PBE run on (110) Al5 Ir1 Ni2 Ru2 surface (P4mm), 8.4-Å-thick slab finished: computed energy band gap = 0.00 eV
LDA (VWN) run on (10-10) Al3 Nb1 Ti2 surface (P-3m1), 15.6-Å-thick slab finished: computed energy band gap = 0.00 eV
PBE run on (010) Al2 As1 In1 Lu2 surface (Amm2), 6.3-Å-thick slab finished: computed energy band gap = 0.00 eV
HSE06@PBE run on α-WO3 (P4/ncc) finished: computed energy band gap = 2.72 eV [experimental value: WO3 (P21/c): band gap 2.8 eV (approximate)]
PBEsol run on (110) thortveitite-type Mg2As2O7 surface (C2/m), 5.1-Å-thick slab finished: computed energy band gap = 3.26 eV
LDA run on Al1 Hf2 O6 Rb1 (P4/mmm) finished: computed energy band gap = 2.27 eV
rev-vdW-DF2 run on Hf4S4Te3Se (Cm) finished: computed energy band gap = 0.00 eV
HSE06 run on Sb3GaS4Te2 (Cm) finished: computed energy band gap = 1.12 eV
PBEsol run on Fe2 In3 S8 Sc1 (R-3m) finished: computed energy band gap = 0.00 eV
LDA run on (100) As1 Fe1 Na1 surface (P4/nmm), 5.8-Å-thick slab (remark: doubtful) finished: computed energy band gap = 0.00 eV
HSE06@PBE run on ilmenite-type CaSnO3 finished: computed energy band gap = 4.74 eV [experimental value: band gap 4.4 eV (powder, optical absorption)]
PBEsol run on (11-20) CuPt-ordered InGaAs2 surface (R3m), 8.3-Å-thick slab finished: computed energy band gap = 1.02 eV [experimental value: Ga0.5In0.5As (alloy, F-43m): band gap 0.72 eV (polycrystal, 300 K, direct, n = 5e16 to 2.5e18 cm-3, photoconductivity)]
PBEsol run on Pd1 Te2, (10-10)-oriented slab, slab thickness of about 11 Å finished: computed energy band gap = 0.00 eV
r2SCAN run on Hf1 N4 Ti5 Zr2 (Amm2) finished: computed energy band gap = 0.00 eV
HSE06@PBE run on alpha-cristobalite SiO2 finished: computed energy band gap = 7.57 eV [experimental value: SiO2 (phase not stated): band gap 8.95 eV]
r2SCAN0 run on CsNiCl3-type CsCdBr3 finished: computed energy band gap = 5.30 eV [experimental value: optical gap 4.1 eV (experimental value quoted from earlier work)]